Calculated properties

## monoclinic Tl3Sr2BaS3Cl3 (space group Cm)
r2SCAN results
remark: without LO-TO splitting
top zone-centre optical mode: 221 cm-1

## NaRhTe2 (space group R-3m)
PBEsol results
remark: doubtful
ε(0): 25.7

## tetragonal Ti2Zr2AsSb (space group I4mm)
PET-OMAD-S (machine-learned potential) results
E_form: -0.87 eV/atom

## inverse spinel SnCd2O4 (space group Imma)
r2SCAN results
remark: without LO-TO splitting
top zone-centre optical mode: 615 cm-1

## tetragonal Ru4NbTaTi2 (space group P4/mmm)
HSE06 results
computed band gap: 0.00 eV

## C15 NbCr2 (space group Fd-3m), +1.6% uniaxial strain along [001]
PBEsol results
atomic volume: 13.6 A^3/atom
observed: unstrained NbCr2 (Fd-3m): volume = 14.13 Å³/atom (diffraction)

## MgVGe (space group P4/nmm)
PBEsol results
intrinsic resistivity at 300 K: 39.9 μΩ-cm

## tetragonal InScN2 (space group P4/nmm)
r2SCAN results
second-order elastic constant C13: 134.2 GPa
second-order elastic constant C33: 322.5 GPa
second-order elastic constant C44: 145.5 GPa
Poisson's ratio (Hill): 0.236
polycrystalline longitudinal sound velocity: 7.544 km s⁻¹
polycrystalline shear wave velocity: 4.436 km s⁻¹

## hexagonal VTaGe (space group P-62m)
PBEsol results
density of electronic states g(E) within roughly 0.2 eV on either side of the Fermi level: 0.786 states/eV per atom
DOS spin polarization near EF: -28.77 %
Hill-averaged shear modulus GH: 90.81 GPa
aggregate Young's modulus Y (VRH): 236.7 GPa
maximum site-projected spin moment: 0.852 μB
energy difference ΔE with respect to the P4/nmm phase: 35.11 meV per atom

## tetragonal In2V5Nb (space group I4/mmm)
HISS results
atomic volume: 15.5 A^3/atom

## SrHfO3 (space group Cmcm), -1.5% biaxial strain in the (010) plane
HSE06 results
computed band gap: 5.74 eV
observed: unstrained SrHfO3 (cubic perovskite, Pm-3m): band gap = 6.1 eV

## tetragonal LiRh2Ti (space group P4/mmm)
HSE06 results
density of electronic states g(E) within roughly 0.2 eV on either side of the Fermi level: 0.326 states/eV per atom
mean Fermi velocity ⟨vF⟩: 6.980 10⁵ m/s
Hill-averaged shear modulus GH: 70.16 GPa
aggregate Young's modulus Y (VRH): 182.2 GPa
second-order elastic constant C11: 277.2 GPa
second-order elastic constant C12: 127.5 GPa

## tetragonal Ag2MgSc3 (space group P4/mmm)
MS0 results
E_form: -0.29 eV/atom

## InGa2Al2P5 (space group I-4m2)
r2SCAN results
E_form: -0.56 eV/atom

## Ta3Nb2 (space group R-3m)
LDA results
density of electronic states g(E) within roughly 0.2 eV on either side of the Fermi level: 1.269 states/eV per atom

## TaAu5 (space group C2/m), +3% biaxial strain in the (001) plane
EAM (force field) results
remark: doubtful: it relaxed to a cell whose proportions differ from the given one's by over 8%
atomic volume: 17.9 A^3/atom

## cinnabar CdTe, under biaxial strain of +2.4% in the (10-10) plane
HLE16 results
computed minimum direct band gap: 0.984 eV
observed: unstrained CdTe (F-43m): band gap = 1.45 eV (bulk)

## TaMoPd2 (space group Cmmm)
PET-OMAD-S (machine-learned potential) results
Hill-averaged shear modulus GH: 113.6 GPa
aggregate Young's modulus Y (VRH): 295.7 GPa
Poisson's ratio (Hill): 0.301
polycrystalline longitudinal sound velocity: 5.461 km s⁻¹
polycrystalline shear wave velocity: 2.913 km s⁻¹
Debye temperature from elastic constants: 391.3 K

## Cu2SnTe3 (space group Imm2)
r2SCAN results
remark: without LO-TO splitting
top zone-centre optical mode: 185 cm-1

## Pb2Sn2HgS5 (space group Cm)
r2SCAN+rVV10 results
me*: 0.29 m₀

## trigonal Mo2TaSiC4 (space group P3m1)
HSE06 results
lowest optical-branch frequency at the BZ center (negative for an imaginary mode): 95.20 cm-1

## orthorhombic Mg2BaP2 (space group Fddd)
PET-OMat-S (machine-learned potential) results
E_form: -0.89 eV/atom

## orthorhombic Ag2O3 (space group Fdd2), +3% axial strain in the [001] direction
HSE06 results
computed band gap: 1.99 eV

## tetragonal AlAuRh2 (space group P4/mmm)
HSE06 results
computed band gap: 0.00 eV